DFT results

Q: What does r2SCAN meta-GGA give for MgZnS$_{2}$ [P$\bar{4}$m2]?
A: The atomic volume is 21.1 Å^3/atom.

Task: estimate the r2SCAN+rVV10 result for anti-Ruddlesden-Popper Sr4P2O [I4/mmm].
Answer: atomic volume 26.1 Å^3/atom

Q: What does r2SCAN meta-GGA give for CsTeSe$_{3}$ [P2$_{1}$/c]?
A: The atomic volume is 35.4 Å^3/atom.

Task: estimate the r2SCAN meta-GGA result for La6ZnSi2 [Immm].
Answer: atomic volume 30.4 Å^3/atom

Task: estimate the DFT (PBEsol) result for Mn16Rh15GaSi16 [Cm].
Answer: atomic volume 13.2 Å^3/atom

Q: What does r2SCAN meta-GGA give for LiSr$_{2}$Si$_{3}$ [Fddd]?
A: The atomic volume is 24.0 Å^3/atom.

Task: estimate the r2SCAN+rVV10 result for BaCu$_{2}$SnSe$_{4}$ [Ama2].
Answer: atomic volume 26.1 Å^3/atom
In the lab, it shows a volume of 26.37 Å³/atom (298 K, diffraction).

Task: estimate the HSE06 hybrid DFT result for Ba$_{3}$Zn$_{2}$P$_{4}$ [C2/m].
Answer: atomic volume 25.9 Å^3/atom

Task: estimate the r2SCAN meta-GGA result for LiHfAl$_{6}$ [Fm$\bar{3}$m].
Answer: atomic volume 16.4 Å^3/atom

Task: estimate the r2SCAN meta-GGA result for Ca$_{2}$Cu$_{17}$ [R$\bar{3}$m].
Answer: atomic volume 13.5 Å^3/atom

Task: estimate the r2SCAN meta-GGA result for Ti$_{4}$MoC$_{5}$ [I4/m].
Answer: atomic volume 10.1 Å^3/atom

Task: estimate the r2SCAN+rVV10 result for ScIrGe [Pnma].
Answer: atomic volume 16.5 Å^3/atom

Q: What does r2SCAN+rVV10 give for bcc V (NM calculation)?
A: The atomic volume is 13.2 Å^3/atom.
Experiment gives V (Im-3m) a volume of 13.86 Å³/atom (diffraction).

Task: estimate the r2SCAN meta-GGA result for SrIr2Ge2 [I4/mmm].
Answer: atomic volume 19.0 Å^3/atom

Q: What does r2SCAN meta-GGA give for La$_{3}$AuO [Pnma]?
A: The atomic volume is 25.5 Å^3/atom.

Task: estimate the r2SCAN meta-GGA result for Pt7Cd [Fm-3m].
Answer: atomic volume 15.6 Å^3/atom

Q: What does r2SCAN+rVV10 give for Mn$_{2}$Rh [I4/mmm]?
A: The atomic volume is 13.9 Å^3/atom.

Task: estimate the r2SCAN meta-GGA result for Hf2GaC [P63/mmc].
Answer: atomic volume 16.2 Å^3/atom

Task: estimate the r2SCAN meta-GGA result for Y$_{2}$Ru$_{2}$O$_{7}$ pyrochlore.
Answer: atomic volume 11.9 Å^3/atom

Task: estimate the HSE06 hybrid DFT result for Mg$_{5}$SeS$_{4}$ [I4/mmm].
Answer: atomic volume 18.1 Å^3/atom

Q: What does r2SCAN meta-GGA give for Zn$_{2}$SnGeN$_{4}$ [Pmn2$_{1}$]?
A: The atomic volume is 12.3 Å^3/atom.

Task: estimate the DFT (PBEsol) result for Li$_{5}$As$_{4}$ [C2/m].
Answer: atomic volume 17.3 Å^3/atom

Task: estimate the HSE06 hybrid DFT result for Sr4Al6O12Se [I-43m].
Answer: atomic volume 17.6 Å^3/atom

Q: What does r2SCAN meta-GGA give for Y$_{2}$GaS [Cmcm]?
A: The atomic volume is 22.5 Å^3/atom.